First-principles data

BaMgF4 (Cmcm), point defect Au_Mg, 1/4 substitution by MS-B86bl (remark: doubtful) -> theoretical largest eigenvalue gap in the neighborhood of the Fermi level 2.559 eV; vs expt.: undoped BaMgF4 (Cmc21): optical gap = 9.5 eV (absorption onset from transmission and excitation spectra)
PdNb2S6 (C2/m), two-dimensional structure, 2-layer by r²SCAN+D3(BJ) -> work function φ 5.73 eV
Hg2ZnTe3(11-20) surface (P3m1), 6.7 Å slab by r²SCAN+D3(BJ)-ATM -> E_vac − E_CBM 3.88 eV
Ba2MoO4(001) surface (I4/mmm), 20.2 Å slab by r²SCAN -> surface formation energy 0.50 J/m^2
CdIn4P4S (R3m), point defect Ge_In (site 4 of 4), 1/16 substitution by r²SCAN -> lattice parameter a 4.171 Å, cell length c 50.96 Å, average of the 4 shortest interatomic distances from the doping site 2.439 Å, change in average atomic volume -0.499 %
sigma-Ni2P2O7 (P2_1/c) by BEEF-vdW (remark: not the ground state) -> theoretical band gap Eg 1.20 eV
Ca3RhIn3Ge2, thin film exposing the (10-10) face, approximately 13 Å thick, indexed in the unit cell of the ordered structure by HSE06 -> work function φ 3.20 eV
Mn3Rh2Pt(10-10) surface (P-3m1), 7.4 Å slab by HSE06 -> magnetization M 2.48 μ_B/atom
MnCuGa (P-6m2), (11-20) surface, 8.1 Å film by HSE06 -> magnetization M 1.33 μ_B/atom
Ti5GaSb2 (I4/mcm) by HSE06 -> density of states within about 0.4 eV of the Fermi energy 0.542 states/eV per atom
CaRhSn2(001) surface (Cmcm), 11.2 Å slab by r²SCAN -> mean nearest-neighbor separation 2.746 Å, z_max − z_min of the slab's atomic positions 10.37 Å, minimum distance between any two atoms 2.640 Å
1T-ZrTe2 (P-3m1), point defect Pb_Zr, with 11.1% lead by MS-B86bl -> density of states within about 0.4 eV of the Fermi energy 0.353 states/eV per atom
CsAsF4 (C2) by HSE06 -> lattice parameter a 8.561 Å, cell parameter along the b axis 5.029 Å, cell length c 6.865 Å, density 3.495 g/cc, mean nearest-neighbor separation 2.031 Å, conventional unit cell angle β 114.2 degrees
Ti5Ge3 (P6_3/mcm), point defect Ta_Ge, 1/12 substitution by PBEsol -> density of states within about 0.4 eV of the Fermi energy 0.824 states/eV per atom
Ti3TaRu4 (P4/mmm) by PET-MAD-S 1.6 (machine-learned potential) (remark: without LO-TO splitting) -> maximum zone-center phonon frequency (no LO-TO splitting) 329 cm⁻¹
CsCo3O6 (C2/m) by PBEsol -> density of states within about 0.2 eV of the Fermi energy 0.673 states/eV per atom, spin polarisation in the vicinity of the Fermi level -87.72 %, Hill shear modulus 30.38 GPa, Young's modulus (Voigt–Reuss–Hill average) 79.87 GPa, maximum site-projected spin moment 0.523 μ_B, Poisson's ratio (Hill) 0.314